Calculated properties

Q: What does LDA give for InS (indium monosulfide) [#187]?
A: The calculated E_g^dir is 0.509 eV.
Measurements on InS (Pnnm) find a smallest direct gap of 2.44 eV (single crystal, 300 K, optical measurements).

Task: estimate the PBE result for bcc indium (remark: doubtful).
Answer: ΔE relative to I-43m 4.33 meV per atom

Task: estimate the MACE-MPA-0 (machine-learned potential) result for CeC₃O₆H₃ [#160] (biaxial ε_∥ = +1%, (0001) plane).
Answer: atomic volume 10.7 Å³ per atom
In the lab, unstrained CeC3O6H3 (R3m) shows a volume of 10.49 Å³/atom (296 K, diffraction).

Task: estimate the PBE result for a nanosheet of HfTe₂ (hafnium ditelluride).
Answer: average nearest-neighbour interatomic distance 2.897 angstrom, thickness t measured between outermost atomic centres 3.542 angstrom, length of lattice vector a 3.972 angstrom and mean Te-site bond distance (CN = 3) 2.897 angstrom

Task: estimate the revTPSS result for ordered TiIn₀.₂₅Al₀.₇₅ [#65].
Answer: average DOS within approximately ±0.2 eV of the Fermi level 0.873 states/eV per atom

Q: What does PBE+D3(BJ) give for ReNbS₂Se₂ [#160] (biaxial ε_∥ = +1%, (0001) plane)?
A: The length of lattice vector a is 3.351 angstrom, the c is 34.94 angstrom, the calculated density is 7.347 g cm⁻³, the average nearest-neighbour interatomic distance is 2.473 angstrom, the shortest bond length from S to its first coordination sphere is 2.400 angstrom and the longest S bond length in the first coordination shell is 2.463 angstrom.

Task: estimate the PW91 result for Hg₃S₂Se [#156].
Answer: lowest zone-centre optic mode frequency (negative when imaginary) 20.06 cm⁻¹

Q: What does PET-MAD-S 1.6+D3(BJ) (machine-learned potential) give for ZrSiO4 [F-43m]?
A: The G_H is 17.71 GPa, the VRH Young's modulus is 50.33 GPa, the single-crystal elastic constant C11 is 121.8 GPa, the single-crystal elastic constant C12 is 98.80 GPa and the single-crystal elastic constant C44 is 23.66 GPa.
In experiments on ZrSiO4 (zircon, I41/amd), the shear modulus is 109 GPa (single crystal, 298 K, isotropic average, nonmetamict) and the Young's modulus is 206 GPa.

Q: What does LDA give for Ti2Ta2Co5Ni [P4mm]?
A: The net spin moment is 0.03 Bohr magnetons per atom.

Task: estimate the PBEsol result for Ir₂Ag₃LiO₆ [#12] (-1% uniaxial deformation along [010]).
Answer: net spin moment 0.16 Bohr magnetons per atom

Q: What does PBE give for Au₅Sr [#191]?
A: The length of lattice vector a is 5.691 angstrom, the c is 4.681 angstrom, the calculated density is 13.57 g cm⁻³, the average nearest-neighbour interatomic distance is 2.923 angstrom, the shortest bond length from Sr to its first coordination sphere is 3.285 angstrom and the longest Sr bond length in the first coordination shell is 3.684 angstrom.
When it is measured, a = 5.627, c = 4.616 Å (diffraction).

Q: What does Stillinger-Weber (force field) give for Hg2Cd3S2Se3 [R3m] (remark: without LO-TO splitting)?
A: The top zone-centre optical mode is 361 cm⁻¹.

Task: estimate the r²SCAN result for L11 AgPt.
Answer: average DOS within approximately ±0.2 eV of the Fermi level 0.372 states/eV per atom and Fermi-surface average of v_F 9.039 10⁵ m/s

Q: What does LDA give for V₂NbTaN₄ [#6] (-1.5% uniaxial deformation along [100])?
A: The average DOS within approximately ±0.4 eV of the Fermi level is 0.180 states/eV per atom.

Task: estimate the revPBE result for AlLaLu₂O₆ [#87] (remark: doubtful).
Answer: hole effective mass (harmonic mean over directions) 1.583 m₀

Q: What does MS2 give for CuBa₂Te₃ [#174]?
A: The D(E_F) is 1.352 states/eV per atom.

Task: estimate the r²SCAN result for NbV₃C₄ [#65] (constrained to the Ta₃NbC₄ lattice).
Answer: average DOS within approximately ±0.2 eV of the Fermi level 0.617 states/eV per atom

Task: estimate the WC result for LiLa3In4 [I4mm].
Answer: D(E_F) 0.850 states/eV per atom

Q: What does optB86b-vdW give for ScYN₂ [#123] (+1.6% axial strain along [110] at fixed cross-section)?
A: The E(ε) − E(0) is 3.386 meV per atom and the uniaxial normal stress (compression negative) is 5.354 GPa.

Q: What does HSE06@PBE give for ordered Cd₀.₂₅Zn₀.₇₅Se [#215] (biaxial ε_∥ = +1.6%, (001) plane)?
A: The calculated E_g^dir is 1.899 eV.
Experiment gives Cd0.25Zn0.75Se (alloy, F-43m) a band gap of 2.46 eV (film, 15 K, photoluminescence).

Task: estimate the PET-OMat-S (machine-learned potential) result for SnMgS₂ [#123].
Answer: lowest zone-centre optic mode frequency (negative when imaginary) 54.38 cm⁻¹

Q: What does PBEsol give for CrTiO₄ [#31] (applied [010]–[001] shear of +0.75%)?
A: The net spin moment is 0.33 Bohr magnetons per atom.

Task: estimate the PBEsol result for GeSi7 [R3m] (-0.75% biaxial strain in the (0001) plane).
Answer: atomic volume 20.1 Å³ per atom

Q: What does PBEsol give for NbAs [I41md] (+1% biaxial strain in the (110) plane)?
A: The E(ε) − E(0) is 3.986 meV per atom and the average in-plane stress (tensile positive) is 3.892 GPa.

Task: estimate the MACE-MPA-0+D3(BJ) (machine-learned potential) result for HfTi3O8 [Cm] (-1.5% biaxial strain in the (100) plane, other dimensions held).
Answer: E(ε) − E(0) 6.808 meV per atom and average in-plane stress (tensile positive) -5.907 GPa

Q: What does r²SCAN give for ordered W₀.₇₅Mo₀.₂₅O₂ [#187]?
A: The calculated band gap is 0.41 eV.

Task: estimate the MACE-MPA-0 (machine-learned potential) result for Mg6SSe4Te [P3m1].
Answer: atomic volume 27.6 Å³ per atom

Task: estimate the PBE result for TiWNb₂O₈ [#6].
Answer: average DOS within approximately ±0.4 eV of the Fermi level 0.492 states/eV per atom

Q: What does SevenNet-0 (machine-learned potential) give for ZnCdMg₂Se₄ [#123] (biaxial ε_∥ = -1.5%, (110) plane)?
A: The atomic volume is 21.1 Å³ per atom.

Task: estimate the MACE-MPA-0 (machine-learned potential) result for Pb2TiSnO6 [I4mm] (+1.6% biaxial strain in the (001) plane).
Answer: atomic volume 13.7 Å³ per atom

Q: What does PBE0@PBE give for Mo₄S₅SeTe₂ [#8] (biaxial ε_∥ = -1.5%, (100) plane)?
A: The calculated E_g^dir is 2.083 eV.

Task: estimate the LDA result for ordered Si₀.₁₂₅Ge₀.₈₇₅ [#215] (remark: without LO-TO splitting).
Answer: top zone-centre optical mode 388 cm⁻¹